DFT (LDA) run on tetragonal NaZn2Ga2(100) surface [No. 139], 5.9 Å slab finished: mean distance to the nearest neighbour = 2.554 Å, distance between the film's outermost nuclei = 4.018 Å, shortest distance between two atoms = 2.363 Å
PBE0@PBE run on alpha-Si3N4, Si_i^0 center, 28-atom supercell (remark: doubtful) finished: theoretical widest gap near the Fermi level = 2.416 eV [experiment: undoped Si3N4 (P31c): optical gap = 5.6 eV (powder, diffuse reflectance edge)]
DFT (PBEsol) run on orthorhombic HfSiO4(010) surface [No. 65], 16.3 Å slab finished: mean distance to the nearest neighbour = 1.848 Å, distance between the film's outermost nuclei = 15.48 Å, shortest distance between two atoms = 1.743 Å
DFT (PBEsol) run on tetragonal Al5P4As(100) surface [No. 82], 8.7 Å slab finished: surface energy = 1.48 J/m²
PBE+D3(BJ) run on monoclinic TiSn2S4Se2 [No. 12], freestanding sheet, number of layers: 2 (remark: doubtful: the gap is so narrow that the bands may be crossed or inverted) finished: theoretical band gap = 0.02 eV
DFT (PBEsol) run on tetragonal SnGeO4(001) surface [No. 113], 12.2 Å slab (remark: doubtful: the gap is so narrow that the bands may be crossed or inverted) finished: theoretical smallest direct gap = 0.097 eV
DFT (PBEsol) run on Si6C5Ge [P31m], neutral C vacancy (site 1 of 2), 36-atom cell, from the pure elements (remark: doubtful: it includes the strain energy of another functional's geometry) finished: formation energy = 3.64 eV
DFT (PBEsol) run on h-TiAl2, Vac_Al^0 center (site 1 of 3), 36-atom supercell finished: density of states within about 0.4 eV of the Fermi level = 0.555 states/eV per atom
DFT (r2SCAN) run on cubic NiRu3Al4 [No. 229], Pd_Ni center, substitution level 1/4 (remark: doubtful) finished: density of states within about 0.4 eV of the Fermi level = 0.480 states/eV per atom
SevenNet-0+D3(BJ) (machine-learned potential) run on rhombohedral Al3GaO6 [No. 146] finished: volume = 8.9 Å³ per atom
HSE06@PBE run on rutile-type SiO2(110) surface, 8.9 Å slab finished: theoretical band gap = 5.68 eV [experiment: bulk SiO2 (P42/mnm): optical gap = 8.75 eV (single crystal, 290 K, optical absorption threshold)]
HSE06@PBE run on GaAlAsSb [R3m] finished: theoretical widest gap near the Fermi level = 1.019 eV, theoretical gap between filled and empty levels = 1.019 eV
PBE+D3(BJ) run on monoclinic LiBiCl4 [No. 12] finished: theoretical band gap = 2.80 eV
DFT (PBEsol) run on cubic SmAgCu4 [No. 216], Pd_Ag center, substitution level 1/4 (remark: not the ground state) finished: lattice constant a = 7.086 Å, mean distance from the doped site to its 16 nearest neighbours = 2.955 Å, change in volume per atom = -0.785 %
WC run on AlAs(110) surface, 14.1 Å slab finished: electron affinity = 4.49 eV [experiment: AlAs (zincblende, F-43m): electron affinity = 3.5 eV (298 K)]
BLYP run on Na2SnWO6 [R-3], Nb substituting for W, 1 in 4 (remark: doubtful: it includes the strain energy of another functional's geometry) finished: substitution energy = 0.23 eV
TPSS run on monoclinic In3Ga3Te5Se [No. 6] finished: density of states within about 0.4 eV of the Fermi level = 0.420 states/eV per atom
DFT (PBEsol) run on monoclinic ZrTiO4 [No. 13], Vac_O^0 center (next to 1 Ti and 2 Zr), 36-atom supercell finished: mean outward shift of the defect site's first shell of neighbours = 0.021 Å, largest shift of a host atom = 0.133 Å
PET-OMat-S (machine-learned potential) run on trigonal Te [P3121], (0001) surface, 4.0 Å film finished: surface energy = 0.31 J/m²
DFT (PBEsol) run on HfPt3S3Te2Se3, freestanding sheet (remark: doubtful) finished: electron affinity = 4.70 eV
PBE+D3 run on trigonal CuAlNCl(11-20) surface [No. 156], 6.5 Å slab (remark: doubtful: it includes the strain energy of another functional's geometry) finished: surface energy = 1.23 J/m²
PBE+D3(BJ) run on Bi2Sb2As3Br3 [Cm], sheet, 1 layer finished: mean distance to the nearest neighbour = 2.689 Å, height between the outermost atoms = 9.300 Å, lattice constant a = 4.006 Å, lattice constant b = 13.76 Å
DFT (PBEsol) run on VNbS4, freestanding sheet finished: density of states within about 0.4 eV of the Fermi level = 0.593 states/eV per atom, spin polarisation near the Fermi level = 16.65 %, largest spin moment on one atom = 0.792 μB
PBE+D3(BJ) run on Ga2TeSe [R3m], sheet, 2 layers (remark: doubtful) finished: electron affinity = 3.87 eV